Computed values

Ga2TeSe in P6_3mc, no. 186, +3% biaxial strain in the (0001) plane; PBE+D3(BJ); unit-cell parameter a 4.052 Å; length of lattice vector c 15.96 Å; volumetric mass density 5.063 g cm⁻³; nearest-neighbor distance averaged over all atoms 2.534 Å; min. Se–1NN distance 2.564 Å; d_max from Se to its first coordination shell 2.564 Å
Nb3Ta2C2N3 in Amm2, no. 38, +3.6% biaxial strain in the (001) plane; r2SCAN; unit-cell parameter a 2.970 Å; unit cell dimension b 3.104 Å; length of lattice vector c 25.33 Å; volumetric mass density 10.05 g cm⁻³; nearest-neighbor distance averaged over all atoms 2.257 Å; min. N–1NN distance 2.228 Å
Ga6AlAs6Sb in Cm, at 2 GPa; PBEsol; unit-cell parameter a 13.36 Å; unit cell dimension b 4.033 Å; length of lattice vector c 12.09 Å; volumetric mass density 5.209 g cm⁻³; nearest-neighbor distance averaged over all atoms 2.451 Å; min. Al–1NN distance 2.430 Å
β-potassium bismuth disulfide; PBEsol; unit-cell parameter a 4.090 Å; length of lattice vector c 22.01 Å; volumetric mass density 4.878 g cm⁻³; nearest-neighbor distance averaged over all atoms 2.915 Å [measured: a = 4.129, c = 22.09 Å (293 K, diffraction)]